Ti$_4$C [R$\bar{3}$m] was studied in r²SCAN, where its volume per atom equals 15 Å^3/atom.
PbB$_2$O$_3$F$_2$ [P31m] was studied in r²SCAN, where its volume per atom equals 10 Å^3/atom.
Within r2SCAN+rVV10, LaPdP [P6$_3$/mmc] is found to have a volume per atom of 21 Å^3/atom.
Within r2SCAN+rVV10, Ba$_2$PBr [R$\bar{3}$m] is found to have a volume per atom of 37 Å^3/atom.
SrHf(PO$_4$)$_2$ [C2/m] was studied in r²SCAN, where its volume per atom equals 14 Å^3/atom.
Within vdW-DF-cx, SnSb [P-3m1] is found to have a volume per atom of 33 Å^3/atom. In the lab, SnSb (Fm-3m) shows a volume of 28.79 Å³/atom (diffraction).
LaNiAsH [P3m1] was studied in r²SCAN, where its volume per atom equals 16 Å^3/atom.
TlSe-type In$_{0.5}$Ga$_{0.5}$Se was studied in rev-vdW-DF2, where its volume per atom equals 26 Å^3/atom.
MgV$_3$N$_4$ [R$\bar{3}$m] was studied in r²SCAN, where its volume per atom equals 9 Å^3/atom.
RbBCl$_4$ [I4$_1$/a] was studied in r2SCAN+rVV10, where its volume per atom equals 26 Å^3/atom.
Within rev-vdW-DF2, Ga$_2$PSe [P$\bar{3}$m1] is found to have a volume per atom of 23 Å^3/atom.
Ba$_3$CaMoO$_7$ [P2$_1$/m] was studied in r²SCAN, where its volume per atom equals 16 Å^3/atom.
Within r²SCAN, Y$_4$RuGa [P2$_1$/m] is found to have a volume per atom of 25 Å^3/atom.
Within r²SCAN, Hg$_2$Si$_2$O$_5$ [C2] is found to have a volume per atom of 17 Å^3/atom.
TaHgPbBi [P4/nmm] was studied in r²SCAN, where its volume per atom equals 28 Å^3/atom.
CaBr2 [Pbcn] was studied in r2SCAN+rVV10, where its volume per atom equals 32 Å^3/atom. Measurements on CaBr2 (Pnnm) find a volume of 32.74 Å³/atom (diffraction).